Task: estimate the HSE result for SrCsBr3 (space group R-3).
Answer: lattice parameter a 8.175 Å, cell parameter along the c axis 23.76 Å, ρ 3.334 g/cm^3, average nearest-neighbor distance 3.166 Å and smallest interatomic separation 3.061 Å

Task: estimate the r²SCAN result for Sr2MnWO6 (space group P21/c) (remark: not the ground state).
Answer: lattice parameter a 5.668 Å, unit cell dimension b 5.676 Å and cell parameter along the c axis 9.797 Å
In experiments on it, a = 5.68, b = 5.672 Å (295 K, neutron powder diffraction, on the paper's own axes).

Q: What does HSE give for a Cu-for-Zn substitution (Cu_Zn) (site 6 of 7) in Zn7CdTe8 (space group Cm) (1 in 21)?
A: The calculated largest spacing between adjacent energy levels near the Fermi level is 1.834 eV and the calculated ε(lowest unoccupied) − ε(highest occupied) is 0.000 eV.

Task: estimate the optB88-vdW result for a Pb-for-Sn substitution (Pb_Sn) (8-fold site) in Sn4Zr5 (space group P6_3/mcm) (6.25% Pb).
Answer: DOS within ~0.4 eV of EF 0.619 states/eV per atom

Task: estimate the r²SCAN result for the (100) surface of RhCo2 (space group P4/nmm) (5.2 Å film).
Answer: DOS within ~0.2 eV of EF 1.062 states/eV per atom, spin polarization near the Fermi level -47.23 % and largest local magnetic moment (spin contribution) 2.088 μ_B

Task: estimate the PBEsol+DMFT result for a neutral Ni vacancy in TiFeNiAl (space group F-43m) (32-atom cell) (remark: doubtful: the cell, or its vacuum, may be too small for this result).
Answer: largest long-lived d-shell local moment in the paramagnetic state 0.757 μ_B and maximum short-time (τ = 0) d-shell moment 1.797 μ_B

Task: estimate the GAM result for the (110) surface of CsAu2P (space group Cmcm) (8.7 Å film).
Answer: electron affinity χ 2.7 eV

Task: estimate the GGA-PBEsol result for the (100) surface of NiBiO4 (space group I41md) (10.0 Å film) (remark: doubtful).
Answer: work function Φ 6.5 eV

Q: What does rev-vdW-DF2 give for WB2 (10-11) (space group R-3m) (12.3 Å film)?
A: The DOS within ~0.2 eV of EF is 0.305 states/eV per atom.

Task: estimate the PET-OMat-S (machine-learned potential) result for Cu3Au-type Pt3Mg.
Answer: volume 16 Å³/atom
Experiment gives Pt3Mg (P4/mmm) a volume of 14.00 Å³/atom (diffraction).

Q: What does GGA-PBEsol give for BaSrSi4 (space group P2/m)?
A: The bulk modulus B is 58 GPa.

Task: estimate the PET-MAD-S 1.6 (machine-learned potential) result for PtPdTa8 (space group P-1).
Answer: shear modulus (VRH average) 66.77 GPa, VRH-averaged elastic modulus E 177.6 GPa, maximum phonon frequency at Γ (simulation cell) 169.7 cm^-1, Ta4Pt–Ta4Pd mixing energy (I4/m endmembers as reference) -3.424 meV atom⁻¹, ν_VRH 0.330 and vL (polycrystal) 3.970 km/s

Q: What does vdW-DF-cx give for a sheet of Sb4S3Te3 (space group P2/m) (3 layers) (remark: doubtful: the cells may differ in a second way, such as a distortion that only some of them made, so their differences needn't come from the stated change)?
A: The electron affinity χ is 5.0 eV.

Task: estimate the HSE12s+SOC result for AlGaSSe2 (010) (space group Cc) (23.0 Å film).
Answer: calculated band gap 3.0 eV

Q: What does r2SCAN+D3(BJ) give for Zn4SbP3I4 (space group Cm) (remark: doubtful: it includes the strain energy of another functional's geometry)?
A: The ZnSbI–ZnPI mixing energy (Cmcm endmembers as reference) is -4.504 meV atom⁻¹.

Task: estimate the GGA-PBEsol result for Al3Co2Ti (space group P4/mmm).
Answer: stiffness matrix element C33 210.3 GPa, stiffness matrix element C44 139.8 GPa, ν_VRH 0.239, vL (polycrystal) 7.391 km/s, transverse sound velocity vt of the polycrystalline aggregate 4.330 km/s and Debye characteristic temperature from elastic data 612.2 K

Q: What does LDA give for Mg3Au2InGe3 (space group Cm)?
A: The DOS within ~0.4 eV of EF is 0.314 states/eV per atom.

Task: estimate the SevenNet-0+D3(BJ) (machine-learned potential) result for S substituting for O (site 3 of 3) in Ba4AgAuO6 (space group Cmcm) (1 in 12).
Answer: energy of substitution 1.2 eV

Q: What does r²SCAN give for Mo3Nb (110) (space group Fm-3m) (8.9 Å film)?
A: The work function Φ is 4.5 eV.

Q: What does r²SCAN give for Pt3CaSi (100) (space group I4mm) (4.0 Å film) (remark: doubtful)?
A: The work function Φ is 4.3 eV.

Task: estimate the r²SCAN result for the (001) surface of W2Cr (space group Cmcm) (8.7 Å film).
Answer: surface energy σ 3.4 J/m^2

Q: What does r²SCAN give for a neutral Ga vacancy (V_Ga) (next to 4 As) in Ga3InNAs3 (space group Pm) (32-atom cell)?
A: The DOS within ~0.4 eV of EF is 0.097 states/eV per atom.

Q: What does r²SCAN give for a film, in (100) orientation, of NiSiSe (about 8 Å thick, with Te for the outermost Se)?
A: The electron affinity χ is 4.6 eV.

Q: What does SOGGA give for the (110) surface of Ru3RhAl4 (space group P4/mmm) (10.5 Å film) (remark: doubtful: it includes the strain energy of another functional's geometry)?
A: The surface energy σ is 2.7 J/m^2.